Crystal; Space group; Case; Functional; Remark; Result; measured
tetragonal In6PAs3Sb2; P-4m2, no. 115; -; PET-OMat-S (machine-learned potential); -; K_0 44 GPa; -
tetragonal ordered Hg0.5Zn0.5S; I-42d, no. 122; at 4.5 GPa; DFT-LDA; -; V/N 20 Å³/atom; -
tetragonal ZnAlBSe4; I-4, no. 82; -; DFT (r2SCAN); without LO-TO splitting; highest Γ-point phonon frequency 574 cm^-1; -
orthorhombic ordered Sn0.6Si0.4; Imm2, no. 44; uniaxial ε_[010] = +1%, ε_⊥ = 0; r²SCAN+D3(BJ); -; calculated bandgap energy 0.0 eV; -
CaCu2Ga3; P6/mmm; -; DFT (PBEsol); -; enthalpy of formation -0.3 eV/atom; -
tetragonal GaAl2BN4; I-4, no. 82; -; DFT (PBEsol); -; "directionally averaged hole effective mass (harmonic mean) 0.616 m0; arithmetic mean of the Voigt and Reuss shear moduli 144.5 GPa; polycrystalline Young's modulus (Hill) 358.7 GPa; C11 358.1 GPa; C12 162.3 GPa"; -
rhombohedral ordered MgSn0.5Ge0.5Se3; R3, no. 146; -; PET-OMAD-S (machine-learned potential); without LO-TO splitting; highest Γ-point phonon frequency 257 cm^-1; -
trigonal SrBi2O6; P-31m, no. 162; at 12 GPa; DFT (r2SCAN); -; V/N 14 Å³/atom; SrBi2O6 (P-31m) at ambient pressure: volume = 15.77 Å³/atom (diffraction)
monoclinic ordered VPtS3Te0.5Se0.5; Cm, no. 8; -; r²SCAN+D3(BJ); -; average distance from the V site to its 6 nearest neighbors 2.431 Å; -
orthorhombic Ga2AlAs3; C2221, no. 20; -; DFT (PBEsol); without LO-TO splitting; highest Γ-point phonon frequency 360 cm^-1; -
Rb2Mg2PAs; P4mm; -; DFT (PBEsol); -; "directionally averaged hole effective mass (harmonic mean) 0.641 m0; arithmetic mean of the Voigt and Reuss shear moduli 18.45 GPa; polycrystalline Young's modulus (Hill) 45.01 GPa; C11 68.26 GPa; C12 8.90 GPa"; -
GaAlNAs; R3m; -; DFT (r2SCAN); without LO-TO splitting; highest Γ-point phonon frequency 681 cm^-1; -
Gd3Na2InS6; C2/m; -; DFT (r2SCAN); -; K_0 45 GPa; -
Hg2Mg3S4Se; R3m; -; mBEEF; -; effective mass of electrons 0.17 m0; -
CsAgCdSe2; Cmme; -; SevenNet-0 (machine-learned potential); -; K_0 12 GPa; -
CsCuC2; P4/mmm; -; DFT (r2SCAN); -; enthalpy of formation 0.2 eV/atom; -
LaGa2Al2; Fmmm; -; DFT (PBEsol); -; density of states within about 0.4 eV of the Fermi energy 0.438 states/eV per atom; -
TiAlC2; P4/mmm; -; DFT (r2SCAN); -; "mass density 4.115 g cm⁻³; average nearest-neighbor distance 2.148 Å; lattice constant a 3.038 Å; cell length c 4.323 Å; average distance from the Ti site to its 6 nearest neighbors 2.153 Å"; -
tetragonal Er2BiS2; I4/mmm, no. 139; -; SevenNet-l3i5 (machine-learned potential); "doubtful: it relaxed to a cell whose proportions differ from the given one's by over 8%; without LO-TO splitting"; highest Γ-point phonon frequency 308 cm^-1; -
orthorhombic InAl2N3; Imm2, no. 44; (001) plane strained biaxially by +3.6%; PET-MAD-S 1.6 (machine-learned potential); -; V/N 12 Å³/atom; -
orthorhombic BaZn2AlGe; Fmm2, no. 42; -; HISS; -; calculated bandgap energy 0.0 eV; -
trigonal ordered Cd0.25Zn0.75S0.5Se0.5; P3m1, no. 156; -; M11-L; -; effective mass of electrons 0.16 m0; -
cubic NaPbSb; F-43m, no. 216; -; BEEF-vdW; -; enthalpy of formation -0.2 eV/atom; -
rhombohedral InFeB2O6; R-3, no. 148; uniaxially strained by +2% along [11-20]; DFT (r2SCAN); not the ground state; "largest atomic spin magnetic moment 4.130 μ_B; elastic strain energy 3.216 meV atom⁻¹; uniaxial stress (tension positive) 5.304 GPa"; -